First-principles data

## GaSbSe2Te, freestanding sheet, biaxially strained in plane by +4.5%
PBE results
lowest zone-center optical phonon frequency (negative if imaginary): -37.25 1/cm

## RhCo2CuAl2 (space group #115)
PBEsol results
formation energy per atom: 0.11 eV per atom

## PbZnSiS4 (space group #160)
PBE+D3(BJ) results
average volume per atom: 22.2 Å³/atom

## W2MoReSe8 (space group #156)
PBE+D3(BJ) results
magnetic moment per atom: 0.02 μ_B/atom

## Co (space group Fm-3m)
PBE results
elastic tensor component C12: 171.1 GPa
elastic tensor component C44: 143.1 GPa
highest spin moment of any atom: 1.680 Bohr magnetons
Poisson's ratio from the Hill-averaged bulk and shear moduli: 0.293
longitudinal sound velocity vl (polycrystalline): 6.207 km s⁻¹
aggregate shear-wave velocity VS: 3.357 km s⁻¹
lab value: C12 160 GPa (298 K), C44 92 GPa (298 K), Poisson's ratio 0.337 (β (fcc), 298 K); Co (P63/mmc): transverse speed of sound 3.04 km/s (polycrystal); Co (cubic close-packed (fcc), nanocrystalline, Fm-3m): ordered moment 1.8 μB (film, 21.6 nm, for Co, 300 K, SQUID magnetometry); Co (hcp, P63/mmc): longitudinal speed of sound 5798 m/s (polycrystal)

## WTe2, sheet
revPBE results
electron affinity: 3.58 eV

## ScGa2AlN4 (space group #111)
PET-OMat-S (machine-learned potential) results
formation energy per atom: -0.96 eV per atom

## Ti2Ni2InP (space group R3m)
PET-OMat-S+D3(BJ) (machine-learned potential) results
remark: without LO-TO splitting
highest phonon wavenumber at q = 0 (without LO–TO splitting): 335 1/cm